First-principles data

r²SCAN gives Tl2Te2Br [I4/mmm] a net magnetization of 0.00 μ_B/atom.
r²SCAN gives RhYH4 [C2/m] a density of 5.83 g/cm3, a cohesive energy per atom of 3.67 eV atom⁻¹ and a density of states at the Fermi energy of 0.201 per eV per atom.
r²SCAN predicts that PtLi [P-6m2] has an intrinsic (phonon-limited) resistivity along the easy transport direction at 300 K of 3.25 μΩ·cm.
HSE06+D3 gives Zn2H3BF4 [Pmn21] a computed smallest valence-to-conduction band separation at the same k-point of 5.65 eV, a density of 2.97 g/cm3 and a decomposition energy (negative if stable) of 50 meV atom⁻¹.
r2SCAN+rVV10 gives Y4CI5 [C2/m] a smallest eigenvalue of the plasma frequency tensor of 0.44 eV, a solar absorption efficiency of a flat surface of 73 %, a negative of the ratio of the real to the imaginary part of the permittivity at 633 nm of 0.00, an optical reflectance for 633 nm light of 27 %, a visible light transmission (VLT) at 10 nm film thickness of 66 % and a difference in reflectivity between polarization directions at a wavelength of 633 nm of 12 points.
r²SCAN predicts that Hf3GeO8 [I-42m] has a density of 9.42 g/cm3, a decomposition energy (negative if stable) of 12 meV atom⁻¹ and a cohesive energy per atom of 7.11 eV atom⁻¹.
r2SCAN+rVV10 predicts that NbTe2 [R-3m] has a V/N of 27.6 Å^3/atom. Experiment gives NbTe2 (C2/m) a volume of 26.20 Å³/atom (diffraction).
r²SCAN gives Cu (copper) a modulus of rigidity of 58 GPa and a Young's modulus E of 155 GPa. Experiment gives it a shear modulus of 46 GPa (298 K, annealed) and a Young's modulus of 130 GPa (soft).
r2SCAN, for the best-conducting or the mean polarisation predicts that Ag2Mg4Li2Si3 [Immm] (remark: above a zero of ε1 at 0.36 eV that is too damped to count) has a lowest plasmon energy ħω_p (highest-conductivity or averaged polarization) of 13.27 eV.
anisotropic Eliashberg theory in PBEsol gives GaMoGe [I4mm] an anisotropic Eliashberg Tc of 1.3 K.
r²SCAN gives Na2Sb [P-62m] a transparency bandwidth above the lowest plasmon energy of 0.34 eV, a hyperbolic bandwidth of 2.15 eV, a chroma of 25, a L* colour parameter of 75, a CIE a* of -9 and a CIE b* of 24.
r²SCAN gives CuCsHF5 [Ama2] a V/N of 16.2 Å^3/atom.
r²SCAN gives NaCl-type scandium monoxide a V/N of 11.0 Å^3/atom.
r²SCAN gives D022-Ga3Ti a net magnetization of 0.00 μ_B/atom.
r²SCAN predicts that TiO2 (titania) [Fd-3m] has a V/N of 12.2 Å^3/atom. In experiments on TiO2 (P42/mnm), the volume is 10.41 Å³/atom (diffraction).
r2SCAN+rVV10 gives Bi2PbSe4 [Pnma] a density of 7.82 g/cm3 and a cohesive energy per atom of 3.21 eV atom⁻¹.
DD-r2SCANH with spin-orbit coupling predicts that ScLuK2S4 [P2/m] has a computed energy gap of 3.62 eV.
PBEsol predicts that AcOCl (actinium oxychloride) [P4/nmm] has a computed energy gap of 4.17 eV.
G0W0@r2SCAN (with r2SCAN's spin-orbit coupling added) gives NbK2SbO6 [R-3m] a computed lowest direct G₀W₀ quasiparticle gap including SOC of 3.54 eV and a computed Eg,dir − Eg (G0W0+SOC) of 0.00 eV.
r²SCAN predicts that GaZnLaO4 [I-4] has a density of 5.78 g/cm3, a decomposition energy (negative if stable) of 135 meV atom⁻¹ and a cohesive energy per atom of 5.25 eV atom⁻¹.
r²SCAN predicts that Rh4TmB4 [P42/nmc] has a r2SCAN full-QHA average linear CTE at 300 K of 8.4 ppm/K and a proportion of the positive part of the thermal expansion coefficient α at 300 K cancelled by phonons with Grüneisen parameter γ < 0, from the r2SCAN functional of 0.0 %.
r2SCAN, of the electrons alone, at long wavelengths gives YTiTaO6 (yttrium titanium tantalate) [P21/c] a refractive index (RI) of 2.261 and a Δn of 0.133.
HSE06 predicts that Ge4Te3I2 [P-3m1] has a computed smallest valence-to-conduction band separation at the same k-point of 0.87 eV.
an independent-particle absorption spectrum (r2SCAN, shifted to HSE06's gap) predicts that CuCaNaO2 [I4mm] (gap: HSE06, wavelength: 589, thickness: 500) has a computed offset of the absorption edge above Eg of 0.82 eV, a refractive index at 589 nm of 2.07 and a refractive-index anisotropy at 589 nm of 0.011.